First-principles data

A15 Mo₃Ga (Pm3̄n, #223) by DFT (r2SCAN) => density of states within about 0.2 eV of the Fermi level 0.425 states/eV per atom
Ga5AlN6 (R3), -1% uniaxial strain along [0001] by PBEsol+D3(BJ) => calculated smallest direct gap 2.353 eV
TaCoRe (P3m1, #156) by DFT (PBE) => magnetic moment 0.71 μB per atom
Ti₂SiGeN₄O₂ (P1, #1), biaxial ε∥ = -0.5%, (001) plane by DFT (PBEsol) => energy relative to the unstrained cell 0.462 meV/atom, mean in-plane stress, positive in tension -0.705 GPa
AlGa3Sb3As (Cm) by DFT (PBE) => calculated band gap 0.00 eV
PbGe₇ (Amm2, #38) by DFT (PBE) => formation energy 0.10 eV per atom
ThO₂ (thorium dioxide) (I4₁/amd, #141) by SevenNet-l3i5 (machine-learned potential) => volume 20.0 Å³ per atom; vs measured: ThO2 (Fm-3m): volume 14.63 Å³/atom (diffraction)
Al₄Se₃S (P3m1, #156) by PET-MAD-S 1.6+D3(BJ) (machine-learned potential) => formation energy -0.86 eV per atom
CdTe (cadmium telluride), uniaxial strain ε = +1.6% along [001] by GW (G0W0 from PBE) => calculated smallest direct gap 1.207 eV; vs measured: unstrained CdTe (F-43m): band gap 1.44 eV (298 K)
Sc₂InN₃ (C2/m, #12) by DFT (PBE) => calculated smallest direct gap 1.728 eV
SrFe₅O₈ (P4/m, #83) by PBE+U => lattice constant a 7.845 Å, lattice constant c 3.371 Å
PtNiGeSi (Pmn21), +1.2% biaxial strain in the (001) plane by PET-OMat-S (machine-learned potential) => volume 14.7 Å³ per atom